First-principles data

MgCaC2N4(010) (space group C2/m), film 8.6 angstroms in thickness; HSE06@PBE; calculated lowest direct bandgap 4.191 eV
K4IrO4 (space group I4/m); LDA; largest local spin magnetic moment μ_spin 1.535 μB
Ni20Mg3B6 (space group Fm-3m), Pt-for-Ni substitution (PtNi) (14-fold site), 1 out of 20; RPBE (remark: doubtful: it includes the strain energy of another functional's geometry); substitutional energy -0.24 eV
LaYO3 (space group P3m1), Ti substituting for Y, under -1.2% of biaxial strain in the (0001) plane, 25% Ti; rSCAN; calculated widest gap in the density of states around E_F 2.857 eV; calculated energy separation between the highest filled and lowest empty states 0.627 eV
CdZn3S4 (space group P-43m); B3LYP (remark: doubtful: it includes the strain energy of another functional's geometry); enthalpy of mixing ΔH_mix from the F-43m end members CdS and ZnS 16.18 meV atom⁻¹
NiCoSi4 (space group P4/mmm), Ge-for-Si substitution (GeSi), 25% Ge doping; SCAN; density of states within about 0.4 eV of the Fermi energy 0.196 states/eV per atom
Pb3SSe2 (space group Immm), (001) surface, 6.4 Å film; PET-OMat-S (machine-learned potential); γ_surf 0.49 J m⁻²
Mn2SbAs (space group P-6m2); r2SCAN; density of states within about 0.4 eV of the Fermi energy 0.458 states/eV per atom; spin polarization P close to the Fermi level 1.28 %; largest local spin magnetic moment μ_spin 3.594 μB
scandium(111) (space group Fm-3m), film 8.1 angstroms in thickness; PBEsol (remark: doubtful: it includes the strain energy of another functional's geometry); γ_surf 1.30 J m⁻²
Si3GeO8 (space group C2), neutral Li in an interstitial position (Li_{i}), 24-atom supercell, referenced to the pure elements; MACE-MPA-0 (machine-learned potential); energy of formation -0.98 eV
MoWN2(11-20) (space group P-6m2), film 4.3 angstroms in thickness; r2SCAN+rVV10 (remark: doubtful: it includes the strain energy of another functional's geometry); γ_surf 2.52 J m⁻²
SnZnCa2(010) (space group Amm2), film 4.4 angstroms in thickness; PBE; ⟨d_NN⟩ 2.862 Å; slab thickness d between the centres of the outermost atoms 3.209 Å; minimum atomic pair distance r_min 2.675 Å
AuPt(11-20) (space group R-3m), film 4.2 angstroms in thickness; PBEsol; density of states within about 0.2 eV of the Fermi energy 1.304 states/eV per atom
Sn2Ta2Se7S, 2D sheet; PBEsol (remark: doubtful); work function 5.20 eV
aluminium arsenide(110), film 10.0 angstroms in thickness; HSE06@PBE; conduction band minimum below the vacuum level 4.37 eV; vs measured: AlAs (zincblende, F-43m): electron affinity 3.5 eV (298 K)
TiZrSrBaO6 (space group Pmm2); MACE-MPA-0+D3(BJ) (machine-learned potential) (remark: doubtful: the cell and its end members may not have kept one structure); enthalpy of mixing ΔH_mix from the P4mm end members Ba2ZrTiO6 and Sr2ZrTiO6 3.661 meV atom⁻¹
Li2PdH4 (space group I4/mmm), (101) surface, 3.7 Å film; LDA; γ_surf 0.33 J m⁻²
germanium disulphide (space group P42/nmc), 2D sheet, 2-layer-thick film; LDA; conduction band minimum below the vacuum level 4.71 eV
SrPtGe3 (space group I4mm), Ca substituting for Sr, 20% Ca; PBEsol; a 4.460 Å; c-axis length 10.12 Å; average distance from the impurity site to the 17 nearest atoms 3.382 Å; relative change in mean atomic volume -0.697 %
SnGeSe2 (space group P21/m), 2D sheet, 2-layer-thick film; GLLB-SC; calculated E_g 1.21 eV
TiSb2 (space group I4/mcm), Ge substituting for Sb, 1 in 16; SCAN; density of states within about 0.4 eV of the Fermi energy 0.387 states/eV per atom
B33 HfNi (space group Cmcm), (001) surface, 6.1 Å film; PBE; density of states within about 0.2 eV of the Fermi energy 1.060 states/eV per atom
RbO(100) (space group Immm), film 12.5 angstroms in thickness; r2SCAN; γ_surf 0.45 J m⁻²
beta-Ga2O3 (space group C2/m), (100) surface, 18.2 Å film; HSE06@PBE; conduction band minimum below the vacuum level 4.70 eV; vs measured: electron affinity 4 eV (single crystal, (100) face, photoemission spectroscopy)